Computed values

GdCo2Ni3 (Cmmm) by PET-OMat-S (machine-learned potential) (remark: not the ground state) -> E_f -0.20 eV per atom
2H-TaS2 (P63/mmc) by WC (remark: doubtful: it includes the strain energy of another functional's geometry) -> E_f -1.12 eV per atom [expt.: formation enthalpy -354 kJ/mol (powder, Kubaschewski's thermochemical tables)]
ReMoWO9 (P3m1) by r2SCAN meta-GGA -> E_f -2.00 eV per atom
MgCdS2 (R3m) by DFT (PBEsol) -> E_f -1.01 eV per atom
ZrTi2SnTe8 (P2/m), sheet, 1 layer by DFT-LDA (remark: doubtful: it includes the strain energy of another functional's geometry) -> E_f -0.47 eV per atom
Pt5Pd2NiSi8 (Pm) by DFT (PBE) -> E_f -0.62 eV per atom
alpha-trisilicon tetranitride by DFT (PBE) (remark: doubtful: it includes the strain energy of another functional's geometry) -> E_f -1.09 eV per atom [expt.: formation enthalpy -828.9 kJ/mol (α)]
HfZr2TiN4 (Pmm2) by optB88-vdW (remark: doubtful: it includes the strain energy of another functional's geometry) -> E_f -1.96 eV per atom
ilmenite cadmium metastannate by DFT (PBE) -> E_f -1.43 eV per atom
BaCaAl2Ga6 (C222) by DFT-LDA (remark: doubtful: it includes the strain energy of another functional's geometry) -> E_f -0.38 eV per atom
Cs2GaBSe6 (P21) by SevenNet-0 (machine-learned potential) -> E_f -0.69 eV per atom
BeCoNiGe (F-43m) by DFT (PBE) (remark: doubtful: it includes the strain energy of another functional's geometry) -> E_f -0.27 eV per atom